DFT results

With r²SCAN, we obtain for In2Ti2O7 in C2/m (-3% biaxial strain in the (001) plane) a calculated band gap of 3.64 eV.

With mBJ, we obtain for GeSi4C5 in I-4m2 a hole mass (harmonic mean over directions) of 0.514 m_e.

With PBEsol, we obtain for CrAu4 in C2/m (+1.5% biaxial strain in the (001) plane) a net moment of 0.00 μB/atom.

With PET-MAD-S 1.6 (machine-learned potential), we obtain for RuAu3 in Cmmm (remark: without LO-TO splitting) a top optical phonon of 175 cm-1.

Calculations on MgPO3 in R-3 with r²SCAN yield a calculated smallest direct gap of 3.243 eV.

With PBEsol, we obtain for BaAg2 in P6/mmm a density of states within about 0.2 eV of the Fermi level of 0.387 states/eV per atom, a mean Fermi velocity of 6.168 10⁵ m/s, a shear modulus (Hill average) of 16.31 GPa, a Young's modulus (Hill average) of 42.91 GPa, an elastic constant C11 of 74.83 GPa and an elastic constant C12 of 44.31 GPa.

Calculations on 1T-silicon ditelluride in P-3m1 with r²SCAN+rVV10 yield a lowest optical phonon at the zone centre (negative if imaginary) of 82.41 cm⁻¹.

Calculations on full-Heusler TaFe2Al in Fm-3m (+1.6% biaxial strain in the (110) plane) with HSE06 yield a calculated smallest direct gap of 1.551 eV.

When LaPt0.5Si1.5 (alloy, hexagonal AlB2-type, P6/mmm) is measured, the Debye temperature is 353 K (calorimetric, specific heat). Calculations on La2PtSi3 in Imm2 with PET-OMAD-S (machine-learned potential) yield a shear modulus (Hill average) of 56.34 GPa, a Young's modulus (Hill average) of 142.8 GPa, a Poisson's ratio (Hill average) of 0.267, a longitudinal speed of sound in a polycrystal of 4.917 km/s, a transverse speed of sound in a polycrystal of 2.772 km/s and an elastic Debye temperature of 332.6 K.

Calculations on MgHgO2 in Pmmn with HSEsol yield a calculated smallest direct gap of 0.881 eV.

In experiments on unstrained Li3NbO4 (C2/m), the volume is 9.39 Å³/atom (20 K, diffraction). Calculations on Li3NbO4 (trilithium niobate) in I4/mmm (+0.75% biaxial strain in the (110) plane) with LDA yield a volume of 8.6 Å³/atom.

With DD-RSH-CAM, we obtain for Mg2GaPN4 in Pmn21 a calculated band gap of 4.97 eV.